First-principles data

At the HSE06 hybrid DFT level, Ba2TaNbO7 [Cm] shows a theoretical VBM–CBM gap of 5.78 eV.
According to HSE06 hybrid DFT, NaAgTe [P4/nmm] has a theoretical VBM–CBM gap of 1.23 eV.
According to r2SCAN meta-GGA, Cs2KLa3Se6 [C2/m] has a theoretical VBM–CBM gap of 2.61 eV.
At the TPSSh level, SrMgPCl [P3m1] shows a theoretical VBM–CBM gap of 2.75 eV.
At the HSE06 hybrid DFT level, MgSn2S3 [Immm] shows a theoretical VBM–CBM gap of 0.39 eV.
At the N12-SX level, Sc3As2S [Immm] (-3% biaxial strain in the (100) plane) shows a theoretical VBM–CBM gap of 0.00 eV.
According to HSE06 hybrid DFT, Mo3Cu [P2/m] has a theoretical VBM–CBM gap of 0.00 eV.
At the HSE06 hybrid DFT level, In2Ga2AlAs5 [I-4m2] shows a theoretical VBM–CBM gap of 1.09 eV.
According to r²SCAN+SOC, Al4BSb5 [R3m] (remark: doubtful: so small a gap may close between the k-points) has a theoretical VBM–CBM gap of 0.02 eV.
According to r2SCAN meta-GGA, ordered MgS0.25Se0.75 [Pm-3m] (-1.5% [001] uniaxial strain, lateral dimensions fixed) has a theoretical VBM–CBM gap of 2.57 eV.
At the LC-ωPBE level, Au2ZnSiSe4 [I-4] shows a theoretical VBM–CBM gap of 5.63 eV.
At the r²SCAN+D3(BJ) level, Na2CdSnS4 [I-4] shows a theoretical VBM–CBM gap of 2.45 eV.
At the HSE06 hybrid DFT level, ZrNb3C2N2 [P4/mmm] (in the unit cell of TiNb3C2N2) shows a theoretical VBM–CBM gap of 0.00 eV.
When SrCuSeF (P4/nmm) is measured, the optical gap is 2.8 eV (at an unstated temperature, by optical transmission, on a film). At the r2SCAN meta-GGA level, SrCuSeF [P4/nmm] (uniaxial [110] strain of -2%) shows a theoretical VBM–CBM gap of 1.77 eV.
According to DD-RSH-CAM, YCuOS [P4/nmm] (at p = 5 GPa) has a theoretical VBM–CBM gap of 3.63 eV.
At the r2SCAN meta-GGA level, Ti3WCo2 [P4/mmm] shows a theoretical VBM–CBM gap of 0.00 eV.